Simulation summary

We ran r2SCAN on the point defect Pb_{Ga} (next to 6 Ga and 6 Ta) in trigonal tantalum molybdenum gallium carbide (Ta3MoGa2C2) (#156) (1 of 8 replaced) and found that its a-axis lattice constant is 3.136 Å, its c-axis length is 13.37 Å, its ⟨d⟩ from the doped site to its 12 NNs is 3.018 Å and its per-atom volume change ΔV/V_0 is 1.935 %.
We ran PBEsol on tetragonal neodymium cobalt antimonide (NdCoSb2) (#129) and found that its a-axis lattice constant is 4.284 Å, its c-axis length is 9.741 Å, its theoretical density is 8.300 g/cc, its mean nearest-neighbor separation is 2.814 Å and its separation of the closest pair of atoms is 2.517 Å.
We ran r2SCAN on rhombohedral barium gold silicide (BaAu3Si) (#160) and found that its a-axis lattice constant is 6.801 Å, its c-axis length is 8.736 Å, its theoretical density is 10.77 g/cc, its mean nearest-neighbor separation is 2.627 Å and its separation of the closest pair of atoms is 2.428 Å.
We ran r2SCAN on BaIrSnGe (P4/nmm) and found that its a-axis lattice constant is 4.223 Å and its c-axis length is 12.13 Å.
When the point defect Au_{Cu} in cubic Zr-Co-Cu compound ZrCo4Cu (#216) (1 of 4 replaced) is calculated with r2SCAN, the a-axis lattice constant is 6.767 Å, the ⟨d⟩ from the doped site to its 16 NNs is 2.861 Å and the per-atom volume change ΔV/V_0 is 1.411 %.
We ran r2SCAN on the point defect Al_{Ga} in monoclinic scandium indium gallium nitride (ScIn2GaN4) (#12) (1 of 6 replaced) and found that its a-axis lattice constant is 10.56 Å, its lattice parameter b is 3.193 Å, its c-axis length is 5.535 Å, its ⟨d⟩ from the doped site to its 6 NNs is 2.143 Å and its per-atom volume change ΔV/V_0 is -0.410 %.
We ran r2SCAN on monoclinic Fe-Co-Ga compound FeCo6Ga3 (#11) and found that its a-axis lattice constant is 6.971 Å, its lattice parameter b is 4.037 Å, its c-axis length is 8.576 Å, its theoretical density is 8.871 g/cc, its mean nearest-neighbor separation is 2.436 Å and its lattice angle β of the conventional cell is 106.4 deg.
Measurements on SrMgGe (Pnma) find a = 7.8, b = 4.56, c = 8.55 Å (on the paper's own axes). We ran HSE06 on orthorhombic strontium magnesium germanide (SrMgGe) (#62) and found that its a-axis lattice constant is 7.847 Å, its lattice parameter b is 4.617 Å, its c-axis length is 8.562 Å, its theoretical density is 3.952 g/cc, its mean nearest-neighbor separation is 2.960 Å and its separation of the closest pair of atoms is 2.809 Å.
In the lab, C4 Ca1 O4 (I41/amd) shows a = 6.878, c = 10.201 Å (SrADC type, tetragonal, 300 K, X-ray diffraction). We ran HSE06 on tetragonal C4 Ca1 O4 (#141) and found that its a-axis lattice constant is 6.929 Å, its c-axis length is 10.23 Å, its theoretical density is 2.058 g/cc, its mean nearest-neighbor separation is 1.363 Å and its separation of the closest pair of atoms is 1.202 Å.
We ran r2SCAN on tetragonal chromium palladium antimonide (Cr2Pd9Sb) (#123) and found that its a-axis lattice constant is 3.947 Å and its c-axis length is 11.73 Å.
When ZrTiAu6 (C2/m) is calculated with r2SCAN, the a-axis lattice constant is 8.729 Å, the lattice parameter b is 4.325 Å and the c-axis length is 8.604 Å.
When monoclinic Ca-Ga-Al compound Ca2GaAl2 (#12) is calculated with r2SCAN, the a-axis lattice constant is 10.95 Å, the lattice parameter b is 4.463 Å and the c-axis length is 11.12 Å.